Simulation summary

Within DFT-PBEsol, Zr3TiC2Ga2 [P3m1] is found to have a cell volume per atom of 15.8 Å^3/atom.
Within DFT-PBEsol, CaSrTi2O6 [I-42m] (at 4 GPa) is found to have a cell volume per atom of 11.2 Å^3/atom.
Within hybrid DFT (HSE06), a two-dimensional (2D) nanosheet of Ge2SeTe (+0.75% biaxial strain in its plane) is found to have an E_vac − E_VBM of 4.71 eV.
orthorhombic FeSi2 (+1.5% biaxial strain in the (100) plane) was studied in PBEsol0, where its cell volume per atom equals 12.1 Å^3/atom. In experiments on unstrained FeSi2 (Cmce), the volume is 12.54 Å³/atom (diffraction).
Within HSEsol, C2N2 [Pbca] (+2% biaxial strain in the (001) plane) is found to have a computed band-gap energy of 6.23 eV.
Within HSE06+D3(BJ), PtS2 [P-3m1] (on the lattice of NiS2) (remark: doubtful) is found to have a computed minimum direct band gap of 1.057 eV.
C6H5AsO3 [P21/m] (at 1 GPa) was studied in rVV10, where its computed band-gap energy equals 1.96 eV.
Within DFT-PBEsol, β-SnS (+1% biaxial strain in the (010) plane) is found to have an E_strain of 1.883 meV per atom and a ⟨σ∥⟩ (tension positive) of 1.344 GPa.
Within DFT (r2SCAN), PdNi2B [Cmcm] (+1% biaxial strain in the (001) plane, other dimensions held) is found to have a density of states within about 0.2 eV of the Fermi energy of 0.609 states/eV per atom, an E_strain of 3.078 meV per atom and a ⟨σ∥⟩ (tension positive) of 4.722 GPa.
Cl [Cmce] (at 3 GPa) was studied in HSE06+D3, where its computed minimum direct band gap equals 4.258 eV and its direction-averaged hole mass mh (harmonic mean) equals 1.263 m_0.
Within DFT-PBEsol, Ni2AuCuSn4 [P-3m1] is found to have a C33 of 183.0 GPa, a C44 of 65.19 GPa, a Hill-averaged Poisson ratio of 0.325, a longitudinal sound speed in the polycrystalline material of 4.217 km s⁻¹, a transverse elastic wave velocity in the polycrystal of 2.148 km s⁻¹ and an elastic-constant Debye temperature TD of 271.9 K.
Within hybrid DFT (HSE06), CaScAl6 [P4/mmm] (+3% biaxial strain in the (001) plane) is found to have a computed band-gap energy of 0.00 eV.